DFT results

monoclinic Ag3 Cs1 Se2 in C2/m, No. 12 was studied in hybrid DFT (HSE06), where its calculated minimum direct band gap equals 0.99 eV, its calculated Eg^SOC equals 0.94 eV, its mass per unit volume equals 6.29 g/cm3 and its energy relative to competing phases equals 25 meV/atom.

monoclinic Cd1 Cs3 Te3 in C2/m, No. 12 was studied in hybrid DFT (HSE06), where its calculated minimum direct band gap equals 1.71 eV.

Within hybrid DFT (HSE06), La2W2O9 in P-1 is found to have a calculated minimum direct band gap of 4.63 eV, a mass per unit volume of 7.44 g/cm3 and an energy relative to competing phases of -5 meV/atom.

Within hybrid DFT (HSE06), rhombohedral C1 La2 Se1 in R-3m, No. 166 is found to have a calculated minimum direct band gap of 0.34 eV, a calculated Eg^SOC of 0.26 eV, a mass per unit volume of 6.21 g/cm3 and an energy relative to competing phases of 63 meV/atom.

Within hybrid DFT (HSE06), rhombohedral Ho1 K1 O2 in R-3m, No. 166 (remark: 4f levels left out) is found to have a calculated minimum direct band gap of 5.79 eV.

Within hybrid DFT (HSE06), defect chalcopyrite ZnGa₂Te₄ is found to have a calculated minimum direct band gap of 1.99 eV. When it is measured, the band gap is 1.35 eV (defect chalcopyrite, 298 K).

Within hybrid DFT (HSE06), monoclinic Al2 Te3 in Cc, No. 9 is found to have a calculated minimum direct band gap of 2.30 eV and a calculated Eg^SOC of 2.01 eV. In the lab, Al2 Te3 (phase not stated) shows a band gap of 2.5 eV. In the lab, Al2 Te3 (wurtzite, P63mc) shows an optical gap of 2.2 eV (300 K).

monoclinic Ga2 N4 Sr3 in C2/c, No. 15 was studied in hybrid DFT (HSE06), where its calculated minimum direct band gap equals 2.74 eV.

Within hybrid DFT (HSE06), tetragonal As1 Cu1 In2 Te2 in I-4m2, No. 119 is found to have a calculated minimum direct band gap of 0.60 eV, a calculated Eg^SOC of 0.41 eV, a mass per unit volume of 5.78 g/cm3 and an energy relative to competing phases of 3 meV/atom.

Within hybrid DFT (HSE06), orthorhombic Cl1 O1 Rb3 in Pnma, No. 62 is found to have a calculated minimum direct band gap of 1.88 eV.

tetragonal Ca1 Hf1 N2 in I4₁/amd, No. 141 was studied in hybrid DFT (HSE06), where its calculated minimum direct band gap equals 1.07 eV and its calculated Eg^SOC equals 1.02 eV.

tetragonal LiBO₂ was studied in hybrid DFT (HSE06), where its calculated minimum direct band gap equals 9.29 eV. In experiments on LiBO2 (P21/c), the optical gap is 7.56 eV (vacuum-UV transmission cutoff).

monoclinic O6 Sn3 W1 in C2/c, No. 15 was studied in hybrid DFT (HSE06), where its calculated minimum direct band gap equals 2.04 eV, its calculated Eg^SOC equals 1.88 eV, its mass per unit volume equals 6.27 g/cm3 and its energy relative to competing phases equals 164 meV/atom.

Within hybrid DFT (HSE06), trigonal Ga1 Se3 Si1 in P-31m, No. 162 is found to have a calculated minimum direct band gap of 1.98 eV and a calculated Eg^SOC of 1.57 eV.

Within HSE06+D3, GaS2 in P-1 is found to have a calculated minimum direct band gap of 2.24 eV, a calculated Eg^SOC of 2.16 eV, a mass per unit volume of 3.49 g/cm3 and an energy relative to competing phases of 116 meV/atom.

Within hybrid DFT (HSE06), monoclinic Cd1 Cu2 S1 Sn1 Te3 in Cm, No. 8 is found to have a calculated minimum direct band gap of 0.73 eV and a calculated Eg^SOC of 0.58 eV.

Within hybrid DFT (HSE06), orthorhombic F4 Te1 in P2₁2₁2₁, No. 19 is found to have a calculated minimum direct band gap of 5.88 eV.

Within HSE06+D3, triclinic B1 Cd1 Li1 O3 in P-1, No. 2 is found to have a calculated minimum direct band gap of 4.37 eV, a calculated Eg^SOC of 4.36 eV, a mass per unit volume of 4.62 g/cm3 and an energy relative to competing phases of 6 meV/atom. Experiment gives it a density of 4.5 g/cm³ (α, triclinic).

tetragonal Ag1 Al3 As2 Te2 in P-4m2, No. 115 was studied in hybrid DFT (HSE06), where its calculated minimum direct band gap equals 1.63 eV.

Within hybrid DFT (HSE06), tetragonal Ac1 Cr1 O4 Sr1 in I4mm, No. 107 is found to have a calculated minimum direct band gap of 4.01 eV and a calculated Eg^SOC of 3.87 eV.

Ag2HgGeSeS3 in Cm was studied in hybrid DFT (HSE06), where its calculated minimum direct band gap equals 1.04 eV.

tetragonal Mo2 Nb1 O6 in P4₂/mnm, No. 136 was studied in hybrid DFT (HSE06), where its calculated minimum direct band gap equals 1.01 eV.

monoclinic Ag1 Cl1 S3 Sb2 in P2₁/m, No. 11 was studied in hybrid DFT (HSE06), where its calculated minimum direct band gap equals 1.46 eV and its calculated Eg^SOC equals 1.07 eV.

Within hybrid DFT (HSE06), chalcopyrite BeSnAs2 in I-42d is found to have a calculated minimum direct band gap of 1.46 eV and a calculated Eg^SOC of 1.12 eV.

tetragonal Ag2 Ga1 In1 Se4 in I-4, No. 82 was studied in hybrid DFT (HSE06), where its calculated minimum direct band gap equals 1.19 eV and its calculated Eg^SOC equals 1.12 eV. As measured, AgGa0.5In0.5Se2 (alloy, I-42d) has a band gap of 1.4 eV (optical transmission edge).

Within hybrid DFT (HSE06), trigonal As2 Mg2 Zn1 in P3m1, No. 156 is found to have a calculated minimum direct band gap of 1.48 eV.

hexagonal Cu1 Ge1 La3 Se7 in P6₃, No. 173 was studied in hybrid DFT (HSE06), where its calculated minimum direct band gap equals 2.24 eV and its calculated Eg^SOC equals 2.06 eV. Experiment gives Cu1 Ge1 La3 Se7 (P63) a band gap of 2.0 eV (hexagonal, approximate value).

columbite CaNb₂O₆ was studied in hybrid DFT (HSE06), where its calculated minimum direct band gap equals 5.35 eV.

GdMnO4 in I41/amd was studied in hybrid DFT (HSE06), where its calculated minimum direct band gap equals 3.31 eV.

monoclinic O4 Tl2 W1 in C2, No. 5 was studied in hybrid DFT (HSE06), where its calculated minimum direct band gap equals 4.51 eV and its calculated Eg^SOC equals 4.07 eV.

Within hybrid DFT (HSE06), tetragonal Cu1 In1 Mg1 Te3 in I-42d, No. 122 is found to have a calculated minimum direct band gap of 1.50 eV and a calculated Eg^SOC of 1.26 eV.

Within hybrid DFT (HSE06), cubic Ba1 Na1 O6 W1 Y1 in F-43m, No. 216 is found to have a calculated minimum direct band gap of 3.96 eV.